DFT results

According to r2SCAN, Zn$_2$Hg$_2$CdS$_5$ (I$\bar{4}$m2, #119) has a hole effective mass (harmonic mean over directions) of 0.279 mₑ.

At the vdW-DF3-opt2 level, Be$_3$SO$_2$ (Cmc2$_1$, #36) shows an average electron effective mass of 0.75 mₑ.

At the r2SCAN level, GeSiC (Imm2, #44) shows a density of states within about 0.2 eV of the Fermi energy of 0.041 states/eV per atom.

According to HSE06, Al$_2$B$_3$P$_4$As (R3m, #160) has a computed smallest valence-to-conduction band gap at the same k-point of 2.214 eV.

According to r2SCAN, Sn$_3$SeTe$_2$ (P$\bar{3}$m1, #164) (at the lattice parameters of Pb$_3$SeTe$_2$) has a computed bandgap energy of 0.18 eV.

At the HSE06 level, SnC (Cm, #8) shows a computed bandgap energy of 0.00 eV.

According to WC, Zn$_2$LiNi$_2$Ca (P$\bar{3}$m1, #164) has a density of states within about 0.2 eV of the Fermi energy of 0.477 states/eV per atom.

According to PBEsol, Zn2SnSiN4 (I-4) (-1% biaxial strain in the (001) plane) has a lowest zone-center optical phonon frequency (negative if imaginary) of 156.0 cm-1, an average high-frequency dielectric constant of 6.288 and a polarization-averaged long-wavelength refractive index of 2.507.

According to LDA, YLa$_3$O (Pm$\bar{3}$m, #221) (external pressure of 0.5 GPa) has a density of states within about 0.2 eV of the Fermi energy of 0.835 states/eV per atom.

According to LAK, β-NaS (P6$_3$/mmc, #194) has an atomic volume of 21.6 Å³ per atom. In experiments on NaS (R-3m), the volume is 26.23 Å³/atom (diffraction).

According to r2SCAN, VTiGe (I4/mmm, #139) has a density of states within about 0.2 eV of the Fermi energy of 0.519 states/eV per atom, an unscreened plasma energy averaged over polarisation directions of 3.828 eV, a basal-plane Drude plasma energy ħω_p of 3.990 eV, a c-axis unscreened plasma energy of 3.479 eV, a ρ$_{0λ}$ averaged over transport directions of 13.91 10⁻¹⁶ Ω m² and a product of resistivity and electron mean free path in the ab plane of 13.25 10⁻¹⁶ Ω m².

At the MS-PBEl level, L21 GaNi$_2$Zr shows a density of states within about 0.2 eV of the Fermi energy of 0.772 states/eV per atom and a mean Fermi speed of 3.365 10⁵ m/s.

According to SOGGA, PbZnF$_6$ (R$\bar{3}$, #148) (remark: without LO-TO splitting) has an ω$_{max}$(Γ) of 522 cm-1.

At the r2SCAN level, Ta3MoSi2C2 (P3m1) shows a density ρ of 11.07 g/cm³, a ⟨d$_{NN}$⟩ of 2.293 Å, a lattice parameter a of 3.210 Å, a c of 12.09 Å and a mean bond length between the Si site and its 12 nearest neighbours of 2.914 Å.

According to HSE06, PdIn$_2$ClBr$_3$ (Amm2, #38) has a computed smallest valence-to-conduction band gap at the same k-point of 1.654 eV.

According to PBEsol, LaS2 (Immm) has an atomic volume of 25.4 Å³ per atom. As measured, LaS2 (Pnma) has a volume of 22.93 Å³/atom (diffraction).

According to r2SCAN, AgCuSc$_2$Se$_4$ (Cm, #8) (external pressure of 3 GPa) (remark: doubtful) has a static dielectric constant ε$_0$ of 17.6.

According to BEEF-vdW, Mn3CoSn8 (P422) has a density of states within about 0.4 eV of the Fermi energy of 0.699 states/eV per atom, a spin polarisation near the Fermi level of -13.96 % and a highest spin magnetic moment among all atomic sites of 3.344 Bohr magnetons.

At the r²SCAN0 level, Al$_2$GaAs$_3$ (P6$_3$mc, #186) shows a computed smallest valence-to-conduction band gap at the same k-point of 2.994 eV.

According to SevenNet-0 (machine-learned potential), Fe$_4$TiHf (F$\bar{4}$3m, #216) has a G$_{Hill}$ of 52.33 GPa, a polycrystalline Young's modulus (Hill) of 140.9 GPa, an elastic tensor component C$_{11}$ of 211.5 GPa, an elastic tensor component C$_{12}$ of 123.8 GPa, an elastic tensor component C$_{44}$ of 58.91 GPa and a Hill-averaged Poisson ratio of 0.346.

According to DSH, CuMgKSe$_2$ (P2/c, #13) has a computed smallest valence-to-conduction band gap at the same k-point of 4.433 eV.

At the r2SCAN level, NiPt$_2$Nb (C2/m, #12) shows a density of states within about 0.4 eV of the Fermi energy of 0.907 states/eV per atom, a spin polarisation near the Fermi level of 28.05 %, a frequency of the highest optical mode at Γ in the computed cell of 210.3 cm-1 and a highest spin magnetic moment among all atomic sites of 0.410 Bohr magnetons.

According to mBEEF, Ba3Lu4O9 (R3) has an E$_{form}$ of -3.49 eV atom⁻¹.

According to DD-RSH-CAM, LiHF$_2$ (R$\bar{3}$m, #166) has a computed smallest valence-to-conduction band gap at the same k-point of 15.49 eV.